DFT results

GaN3Sc2 (Immm, orthorhombic) by r2SCAN → volume 10.9 Å³ per atom
ordered Mg0.5Zn0.5O (P3m1, trigonal) by rigid-ion Morse (force field) → shear modulus (Hill average) 34.33 GPa, Young's modulus (Hill average) 94.85 GPa, energy relative to the R3m structure -21.87 meV/atom
ordered Ga0.5Al0.5P (P3m1, trigonal) by PBE (remark: doubtful) → mean electron effective mass 0.15 electron masses
PbSrTi2O6 (P4/mmm), on the lattice of BaSrTi2O6 by PBEsol (remark: without LO-TO splitting) → highest zone-center phonon frequency 747 cm⁻¹
Al4Se3S (P3m1) by PET-OMAD-S+D3(BJ) (machine-learned potential) → bulk modulus 38 GPa
AgW2 (Fmmm, orthorhombic) by PBE → density of states within about 0.2 eV of the Fermi level 0.699 states/eV per atom, mean Fermi velocity 5.188 10⁵ m/s
AlGa2InP4 (Pm, monoclinic), +1% biaxial strain in the (010) plane by PBE → energy relative to the unstrained cell 1.995 meV/atom, mean in-plane stress, positive in tension 1.529 GPa
Ag3Cl4Li (P-43m, cubic) by HSE06 → calculated smallest direct gap 3.443 eV
Hf3S7SeZr (Cm, monoclinic), -1.2% uniaxial strain along [010] by PET-OMat-S+D3(BJ) (machine-learned potential) → energy relative to the unstrained cell 1.215 meV/atom, uniaxial stress, positive in tension -1.506 GPa
AlAs2InSn4 (P-6m2, hexagonal) by r2SCAN (remark: doubtful) → density of states at the Fermi level 0.401 states/eV per atom
BiLi3Te4 (I-42m, tetragonal) by PBE → volume 33.4 Å³ per atom
AgInO2 (silver indium oxide) (Pmma, orthorhombic) by LDA → formation energy -0.97 eV per atom
CoLu4Sn8 (Pmm2, orthorhombic), -0.5% biaxial strain in the (001) plane by r2SCAN → density of states within about 0.4 eV of the Fermi level 0.459 states/eV per atom, energy relative to the unstrained cell 0.616 meV/atom, mean in-plane stress, positive in tension -0.628 GPa
ordered Sn0.5Ge0.5O2 (Cmmm, orthorhombic) by rigid-ion Morse (force field) (remark: without LO-TO splitting) → highest zone-center phonon frequency 917 cm⁻¹
CaHgMg2O4 (R3m, rhombohedral), at 10 GPa by PBE+D3(BJ) → mean electron effective mass 0.40 electron masses
SnGeSe2, sheet, +2% biaxial strain in its plane by HSE06 → calculated band gap 1.55 eV
AlB5N4P2 (Cm, monoclinic) by rev-vdW-DF2 → lattice constant a 14.43 Å, lattice constant b 2.807 Å, lattice constant c 9.274 Å, density 2.179 g/cm³, mean distance to the nearest neighbour 1.574 Å, β of the conventional cell 126.2 °
S4SnW (Pmma, orthorhombic), +0.5% uniaxial strain along [010] by PBE+D3(BJ) (remark: doubtful) → density of states within about 0.4 eV of the Fermi level 0.313 states/eV per atom
HfCo3B2 (R-3m) by PBE → largest spin moment on one atom 0.000 μB
tetragonal perovskite lead(II) titanate by LDA → mean electronic relative permittivity 7.170, long-wavelength refractive index (mean over directions) 2.678, birefringence (extraordinary less ordinary index) -0.113 [experimental value: electronic permittivity = 7 (300 K), refractive index = 2.668 (ceramic, at 633 nm, 300 K, ellipsometry)]
L12 MnNi3 (Pm-3m, cubic), +1% biaxial strain in the (111) plane, other dimensions held by PBEsol → density of states at the Fermi level 1.033 states/eV per atom, mean Fermi velocity 2.389 10⁵ m/s, spin polarisation near the Fermi level 2.74 %, largest spin moment on one atom 3.111 μB, energy relative to the unstrained cell 3.149 meV/atom, mean in-plane stress, positive in tension 4.770 GPa [experimental value: unstrained MnNi3 (Pm-3m): ordered moment = 3.2 μB (for Mn, ordered alloy)]
Al2Fe7Ga2 (P-6m2, hexagonal) by PBE → density 6.802 g/cm³, mean distance to the nearest neighbour 2.404 Å, lattice constant a 4.118 Å, lattice constant c 9.715 Å, mean distance from the Fe site to its first shell of neighbours 2.599 Å
hexagonal-diamond Ge (P63/mmc), -0.75% biaxial strain in the (0001) plane by PBEsol → lattice constant a 3.977 Å, lattice constant c 6.624 Å, density 5.316 g/cm³, mean distance to the nearest neighbour 2.446 Å, shortest distance from Ge to its first shell of neighbours 2.446 Å, longest distance from Ge to its first shell of neighbours 2.470 Å [experimental value: Ge (P63/mmc): a = 3.986, c = 6.577 Å (nanostructure, synchrotron X-ray diffraction); unstrained Ge (diamond, Fd-3m): density = 5.32 g/cm³ (298 K)]
CsKWF6 (P4/nmm) by LDA → energy relative to the F-43m order -14.63 meV/atom
YNbO4 (yttrium orthoniobate) (P-4m2, tetragonal), at 16 GPa by MACE-MPA-0 (machine-learned potential) → volume 10.9 Å³ per atom [experimental value: YNbO4 (C2/c) at ambient pressure: volume = 12.22 Å³/atom (diffraction)]
AlB3P4 (P-43m, cubic) by LDA (remark: without LO-TO splitting) → highest zone-center phonon frequency 705 cm⁻¹
MgO4Sn3, 2D slab, +0.75% biaxial strain in its plane by PET-OMat-S+D3(BJ) (machine-learned potential) → energy relative to the unstrained cell 1.071 meV/atom, mean in-plane stress, positive in tension 0.604 N/m
AsB2N (P3m1, trigonal) by r2SCAN → volume 9.8 Å³ per atom
CoMnPd3Pt3 (P-4m2, tetragonal), -3.6% uniaxial strain along [001], other dimensions held by PET-OMat-S (machine-learned potential) → energy relative to the unstrained cell 14.27 meV/atom, uniaxial stress, positive in tension -8.590 GPa
ordered Cd0.5Hg0.5S (P-4m2, tetragonal) by r²SCANh → calculated band gap 1.23 eV
CN2Ta3 (P-6m2, hexagonal) by PBE → density of states within about 0.4 eV of the Fermi level 0.362 states/eV per atom
Ge3C (P3m1), -0.8% biaxial strain in the (0001) plane by PBE → density of states within about 0.2 eV of the Fermi level 0.203 states/eV per atom, energy relative to the unstrained cell 1.400 meV/atom, mean in-plane stress, positive in tension -1.408 GPa